Simulation summary

According to DFT-LDA, tetragonal Zr2SrBaO6 (P4/mmm, No. 123) (+3.6% biaxial strain in the (001) plane) has an average electron effective mass of 0.50 m0.
According to DFT-LDA, trigonal Al3As2Sb (P3m1, No. 156) has a second-order elastic constant C13 of 34.01 GPa, a second-order elastic constant C33 of 134.4 GPa, a second-order elastic constant C44 of 33.71 GPa, a Hill-averaged Poisson ratio of 0.258, a H_V (empirical estimate) of 5.797 GPa and a longitudinal sound velocity v_l (polycrystalline) of 5.414 km/s.
At the DFT (PBEsol) level, ScInAl2O6 (R3) shows a volumetric mass density of 5.148 g/cm³, a mean nearest-neighbour distance of 1.925 Å, a cell length a of 5.110 Å, a lattice parameter c of 13.25 Å and a mean bond length between the In site and its 6 nearest neighbours of 2.193 Å.
At the DFT-LDA level, SrMg4Ti (P-6m2) shows a cell length a of 5.852 Å, a lattice parameter c of 10.24 Å, a volumetric mass density of 2.545 g/cm³ and a mean nearest-neighbour distance of 2.896 Å.
At the DFT (PBE) level, tetragonal NbTiCa2O6 (P4/mmm, No. 123) shows a volume of 12 A^3/atom.
According to PET-OMat-S (machine-learned potential), FePd6Ag (P4/mmm) has a shear modulus (VRH average) of 49.53 GPa, an E_Hill of 133.3 GPa, a second-order elastic constant C11 of 177.6 GPa, a second-order elastic constant C12 of 129.2 GPa, a second-order elastic constant C13 of 126.1 GPa and a second-order elastic constant C33 of 182.7 GPa.
According to DFT (PBE), cubic rubidium auride (RbAu) (Pm-3m, No. 221) has a volume of 37 A^3/atom. Experiment gives it a volume of 34.64 Å³/atom (diffraction).
At the GFN1-xTB (tight binding) level, orthorhombic Al3PAs2 (Imm2, No. 44) shows a minimum optical phonon frequency ω_min at the Γ point (imaginary modes negative) of 68.00 cm^-1.
According to DFT-LDA, tetragonal NbScCa2O6 (P4/mmm, No. 123) has a computed minimum direct energy gap of 1.339 eV.
According to MACE-MPA-0 (machine-learned potential), Zn4S3Te (P3m1) has a B_0 of 57 GPa.
At the r2SCAN meta-GGA level, monoclinic Sn2GeSi5 (Cm, No. 8) (remark: doubtful: the gap is so narrow that the bands may be crossed or inverted) shows a computed minimum direct energy gap of 0.132 eV.
At the r2SCAN meta-GGA level, tetragonal TiSnSr2O6 (I4/m, No. 87) shows a volume of 13 A^3/atom.
At the DFT (PBEsol) level, PbCaHfSnO6 (F-43m) shows a computed minimum direct energy gap of 3.311 eV.
According to MACE-MPA-0 (machine-learned potential), hexagonal GaInLi2O4 (P-6m2, No. 187) has a volume of 13 A^3/atom.
According to DFT (PBE), monoclinic NbHf2GeO8 (C2/m, No. 12) has an E_form of -2.6 eV per atom.
At the PW91 level, tetragonal molybdenum monoboride (MoB) (I4_1/amd, No. 141) (+3% uniaxial strain along [100]) shows an average DOS within approximately ±0.2 eV of the Fermi level of 0.348 states/eV per atom.